Computed values

When HgZn3Se2Te2 (P3m1) is calculated with PET-OMAD-S (machine-learned potential), the shear modulus (Hill average) is 15.52 GPa, the Young's modulus (Hill average) is 42.22 GPa, the elastic constant C11 is 70.47 GPa, the elastic constant C12 is 39.85 GPa, the elastic constant C13 is 34.22 GPa and the elastic constant C33 is 99.39 GPa.

When PdMn (P4/mmm) is calculated with PBEsol (remark: not the ground state), the density is 9.284 g/cm³, the mean distance to the nearest neighbour is 2.667 Å, the lattice constant a is 2.938 Å, the lattice constant c is 3.343 Å and the mean distance from the Mn site to its 12 nearest neighbours is 2.757 Å. As measured, it has a = 2.877, c = 3.585 Å (diffraction).

We ran LDA on CdZrSb2 (R3m) and found that its computed band gap is 0.00 eV.

We ran GFN1-xTB (tight binding) on B2NAs (R3m) (remark: without LO-TO splitting) and found that its highest zone-center phonon frequency is 934 cm⁻¹.

When TiHf2NbSi4 (Pmmm) (+2.4% shear strain between [010] and [001]) is calculated with PBEsol, the mean distance to the nearest neighbour is 2.620 Å, the shortest distance from Ti to its first shell of neighbours is 2.578 Å and the longest distance from Ti to its first shell of neighbours is 2.578 Å.

We ran MACE-MPA-0 (machine-learned potential) on rock-salt NbC (Fm-3m) (on the lattice of NbN) and found that its shear modulus (Hill average) is 195.3 GPa, its Young's modulus (Hill average) is 502.3 GPa, its elastic constant C11 is 774.0 GPa, its elastic constant C12 is 199.9 GPa, its elastic constant C44 is 150.2 GPa and its Poisson's ratio (Hill average) is 0.286. In the lab, unstrained NbC (Fm-3m) shows a Young's modulus of 580 GPa and a Poisson's ratio of 0.227. In the lab, unstrained NbC (cubic, Fm-3m) shows a shear modulus of 200 GPa (293 K). In the lab, unstrained NbC (rock salt, Fm-3m) shows a C11 of 620 GPa (single crystal), a C12 of 200 GPa (single crystal) and a C44 of 150 GPa (single crystal).

We ran rSCAN on Hf2TiO6 (Immm) and found that its volume is 10.1 Å³ per atom.

We ran PET-OMat-S (machine-learned potential) on NdRh3C (Pm-3m) (-0.75% biaxial strain in the (001) plane) and found that its energy relative to the unstrained cell is 1.201 meV/atom and its mean in-plane stress, positive in tension is -1.713 GPa.